Simulation summary

At the LDA level, Ca3WO6 [C2/m] (-3% uniaxial strain along [100]) shows a calculated smallest direct gap of 3.134 eV.
According to r2SCAN+rVV10, rock-salt PbSe [No. 225] has a calculated smallest direct gap of 0.564 eV. When it is measured, the smallest direct gap is 0.29 eV (rocksalt, 300 K, direct).
According to HISS, PtSBr$_2$ [No. 11] (+2% biaxial strain in (100), no Poisson relaxation) has a calculated smallest direct gap of 2.660 eV.
At the PBEsol level, SrAl$_2$Si$_2$O$_8$ [No. 147] shows a calculated smallest direct gap of 4.963 eV.
According to RS-DDH, AuC$_2$N$_3$ [No. 63] has a calculated smallest direct gap of 3.473 eV.
According to r2SCAN0, hexagonal MoTe$_2$ (-1% uniaxial deformation along [1$\bar{1}$00]) has a calculated smallest direct gap of 2.220 eV. Measurements on unstrained MoTe2 (P63/mmc) find a smallest direct gap of 1.03 eV (room-temperature photoluminescence).
According to HISS, Cd$_2$Mg$_2$STe$_3$ [No. 156] has a calculated smallest direct gap of 2.275 eV.
According to HSE06, K2TeO4 [I4/mmm] has a calculated smallest direct gap of 3.889 eV, a hole mass (harmonic mean over directions) of 2.234 m_e, a shear modulus (Hill average) of 45.02 GPa, a Young's modulus (Hill average) of 111.7 GPa, an elastic constant C11 of 223.8 GPa and an elastic constant C12 of 25.08 GPa.